Calculated properties

KB3S5 (P1) was studied in r2SCAN meta-GGA, where its calculated band gap equals 2.90 eV.
SrAg2Ga (R-3m) was studied in HISS, where its density of states within about 0.2 eV of the Fermi level equals 0.392 states/eV per atom, its mean Fermi velocity equals 8.176 10⁵ m/s, its shear modulus (Hill average) equals 21.76 GPa, its Young's modulus (Hill average) equals 55.75 GPa, its Poisson's ratio (Hill average) equals 0.281 and its longitudinal speed of sound in a polycrystal equals 3.400 km/s.
YScB4 (Pmma) (2 + 2 superlattice) was studied in DFT (PBEsol), where its electron-phonon coupling constant λ equals 0.358 and its electrons' mean free path at 300 K equals 10.04 nm.
Within r2SCAN meta-GGA, Hf3ZrZn2N2 (Cm) is found to have a mean distance from Hf to its 3 nearest neighbours of 2.228 Å and a mean distance from Zr to its 3 nearest neighbours of 2.314 Å.
Within LC-ωPBE, In2Al3As4Sb (Cm) is found to have a calculated band gap of 5.90 eV.
NiZn3 (I4/mmm) was studied in DFT (PBEsol), where its phonon-limited resistivity at 300 K equals 8.6 μΩ cm.
NbO2 (R3m) was studied in r2SCAN+D3(BJ), where its volume equals 12.3 Å³/atom. In the lab, NbO2 (I41/a) shows a volume of 11.59 Å³/atom (diffraction).
Within DFT (PBEsol), Ti3CuN (P63/mmc) (cell parameters taken from Ti3AuN) (remark: doubtful) is found to have a phonon-limited resistivity at 300 K of 89.1 μΩ cm.
Al2BAs3 (P3m1) (+1% biaxial strain in the (0001) plane) was studied in DFT (PBEsol), where its volume equals 20.1 Å³/atom.
Co2HfSi2 (I4/mmm) (shear strain of +3.6% between the [100] and [001] directions) was studied in r2SCAN meta-GGA (remark: without LO-TO splitting), where its highest zone-center phonon frequency equals 535 cm-1.
Within DFT (PBEsol), ZrSi2O6 (P-31m) is found to have an elastic Debye temperature of 860.1 K.
InGa2Sb3 (Imm2) was studied in PET-OMAD-S (machine-learned potential), where its bulk modulus equals 45 GPa.
Y2NiAuC (P4/mmm) (on the lattice of Y2NiCuC) was studied in DFT (PBEsol), where its net magnetic moment equals 0.00 μB/atom.
Within DFT (PBEsol), TiNbC2 (P-6m2) is found to have a formation energy of -0.56 eV/atom.
Mg2Sc2MoWO8 (C2/m) (under 5 GPa) was studied in r2SCAN meta-GGA (remark: not the ground state), where its largest spin moment on one atom equals 1.516 μB.
RbScTe2 (P63/mmc) was studied in r2SCAN meta-GGA, where its volume equals 34.4 Å³/atom.
Within MACE-MPA-0 (machine-learned potential), WAl (P63/mmc) is found to have a volume of 15.7 Å³/atom.
NaAlSe2 (R-3m) was studied in MS-B86bl, where its volume equals 21.6 Å³/atom. As measured, NaAlSe2 (C2/c) has a volume of 24.88 Å³/atom (diffraction).
Hf2RuRh (Fm-3m) was studied in r2SCAN meta-GGA, where its volume equals 17.0 Å³/atom.
PdPbF6 (R-3m) was studied in PBEsol0, where its calculated band gap equals 3.87 eV.
Within DFT (PBEsol), scheelite-type lutetium orthovanadate (I41/a) ((110) biaxial strain, ε = +1%) (remark: without LO-TO splitting) is found to have a highest zone-center phonon frequency of 827 cm-1. Experiment gives unstrained LuVO4 (I41/a) a highest zone-centre phonon of 830 cm⁻¹ (Raman).
Within GFN1-xTB (tight binding), Ga4PAs2Sb (R3m) (remark: without LO-TO splitting) is found to have a highest zone-center phonon frequency of 325 cm-1.
Within HSE06 hybrid DFT, Ba2CuAgCd2S5 (Cm) ((001) biaxial strain, ε = +1.5%) is found to have a longest distance from Cu to its first shell of neighbours of 2.340 Å and a strain normal to the (001) plane of -1.661 %.
Within BLYP, YMgLa2 (Fm-3m) is found to have a formation energy of 0.01 eV/atom.